Computed values

Al4TiO8 (aluminum titanium oxide) [C2/m], zinc dopant on an aluminum site (4-fold site), on 1 of 12 sublattice sites by HISS => calculated widest band gap in the vicinity of the Fermi level 3.688 eV, calculated HOMO-LUMO gap 0.480 eV, cell spin magnetic moment 1 Bohr magnetons, largest on-site spin moment 0.364 Bohr magnetons
ScBi3O6 [P21/c] by DFT (PBEsol) => calculated widest band gap in the vicinity of the Fermi level 2.218 eV, calculated HOMO-LUMO gap 2.218 eV
AlB5N6 [P3m1] by evGW@r2SCAN => calculated widest band gap in the vicinity of the Fermi level 5.151 eV, calculated HOMO-LUMO gap 5.151 eV
CaYCuTe3 [Cmcm], Zn substituting for Cu, 1 in 6 by DFT (LDA) => calculated widest band gap in the vicinity of the Fermi level 0.574 eV, calculated HOMO-LUMO gap 0.000 eV
Mg2Zn2STe3 [Pm], phosphorus dopant on a sulfur site, on 1 of 4 sublattice sites by EV93 => calculated widest band gap in the vicinity of the Fermi level 2.125 eV, calculated HOMO-LUMO gap 0.000 eV
Cs2CO3 [P21/c], neutral Cs vacancy (12-fold site), 24-atom cell by hybrid DFT (HSE06) => calculated widest band gap in the vicinity of the Fermi level 4.765 eV, calculated HOMO-LUMO gap 0.000 eV, largest on-site spin moment 0.094 Bohr magnetons
Rb2NaCrCl6 (rubidium sodium chromium chloride) [Fm-3m] by hybrid DFT (HSE06) => calculated widest band gap in the vicinity of the Fermi level 3.881 eV, calculated HOMO-LUMO gap 3.881 eV, largest on-site spin moment 2.920 Bohr magnetons
YSc3Al4N8 (yttrium scandium aluminum nitride) [Cm], neutral missing nitrogen atom (site 6 of 8), calculated in a cell of 48 atoms by optPBE-vdW => calculated widest band gap in the vicinity of the Fermi level 0.572 eV, calculated HOMO-LUMO gap 0.000 eV
Cd3ZnSSe3 [Pm] by hybrid DFT (HSE06) => calculated widest band gap in the vicinity of the Fermi level 1.611 eV, calculated HOMO-LUMO gap 1.611 eV
Hg3ZnTe4 [Amm2], neutral Te vacancy (next to 4 Hg), 32-atom cell by HSE12s => calculated widest band gap in the vicinity of the Fermi level 1.135 eV, calculated HOMO-LUMO gap 1.135 eV
majindeite (Mg2Mo3O8), tin dopant on a molybdenum site, on 1 of 6 sublattice sites by EV93 (remark: doubtful: a label or description may not fit the structure that was computed) => calculated widest band gap in the vicinity of the Fermi level 0.289 eV, calculated HOMO-LUMO gap 0.289 eV
In4Al2PAs5 [P3m1] by DFT (r2SCAN) => calculated widest band gap in the vicinity of the Fermi level 0.819 eV, calculated HOMO-LUMO gap 0.819 eV
tetragonal InTe [I4/mcm] by PBE0 (remark: doubtful) => calculated widest band gap in the vicinity of the Fermi level 0.923 eV, calculated HOMO-LUMO gap 0.923 eV [lab value: band gap 0.4 eV (tetragonal TlSe-type, 77 K, scanning tunnelling spectroscopy)]
ZrSSe [Pm] by rev-vdW-DF2 => calculated widest band gap in the vicinity of the Fermi level 0.356 eV, calculated HOMO-LUMO gap 0.356 eV [lab value: ZrSSe (P-3m1): band gap 1.46 eV (single crystal, n-type, approximate)]
LiIO3 [P3] by WC => calculated widest band gap in the vicinity of the Fermi level 3.623 eV, calculated HOMO-LUMO gap 3.623 eV [lab value: LiIO3 (P63): band gap 4.43 eV (experimental indirect gap at room temperature)]
scheelite-type CaMoO4 by LC-ωPBE => calculated widest band gap in the vicinity of the Fermi level 10.77 eV, calculated HOMO-LUMO gap 10.77 eV [lab value: band gap 3.79 eV (tetragonal scheelite, powder, UV-vis diffuse reflectance)]
Al7P4As3 [P1], neutral arsenic-on-phosphorus antisite defect (site 1 of 2), calculated in a cell of 28 atoms by revM06 => calculated widest band gap in the vicinity of the Fermi level 3.460 eV, calculated HOMO-LUMO gap 3.460 eV
HfZr3S6Se2 [P2/m] by rVV10 => calculated widest band gap in the vicinity of the Fermi level 0.492 eV, calculated HOMO-LUMO gap 0.492 eV
Zn3Se2Te [Imm2] by DFT (PBEsol) => calculated widest band gap in the vicinity of the Fermi level 0.994 eV, calculated HOMO-LUMO gap 0.994 eV
CdSn2S3 (cadmium tin sulfide) [Imm2], neutral missing cadmium atom, calculated in a cell of 30 atoms by DFT (r2SCAN) => calculated widest band gap in the vicinity of the Fermi level 0.456 eV, calculated HOMO-LUMO gap 0.000 eV
post-perovskite NaZnF3, neutral zinc-on-sodium antisite defect, calculated in a cell of 30 atoms by r2SCAN+rVV10 => calculated widest band gap in the vicinity of the Fermi level 3.450 eV, calculated HOMO-LUMO gap 0.000 eV
CuNO3 [R-3c] by HSEsol => calculated widest band gap in the vicinity of the Fermi level 1.448 eV, calculated HOMO-LUMO gap 1.448 eV
BaPdTe (barium palladium telluride) [P6_3/mmc] by HSEsol => calculated widest band gap in the vicinity of the Fermi level 0.611 eV, calculated HOMO-LUMO gap 0.611 eV
SrHOI [C2/m] by TASK => calculated widest band gap in the vicinity of the Fermi level 6.617 eV, calculated HOMO-LUMO gap 6.617 eV